First-principles data

Q: What does r2SCAN give for Nb16Co15Ge16 [I-43m]?
A: The calculated energy gap is 0.0 eV.

Task: estimate the r2SCAN result for Mn3FeCo4 [P4/mmm].
Answer: calculated energy gap 0.0 eV

Task: estimate the r2SCAN result for Rb3Cu3W2S7 [P2_1].
Answer: calculated energy gap 0.0 eV

Q: What does HSEsol give for GdCuGe24Si32P5H [P1]?
A: The calculated energy gap is 0.5 eV.

Task: estimate the HSE06 result for InTe [P-6m2].
Answer: calculated energy gap 1.0 eV
Experimentally, InTe (I4/mcm) has a band gap of 0.22 eV (polycrystal, optical absorption).

Q: What does G0W0 with spin-orbit coupling give for W2TeSe3 [R3m]?
A: The calculated energy gap is 1.2 eV.

Task: estimate the HSE06 result for Gd2RuO6 [P212121].
Answer: calculated energy gap 1.4 eV

Q: What does GW (G0W0@r2SCAN) give for SrBe3O4 [P-62c]?
A: The calculated energy gap is 6.8 eV.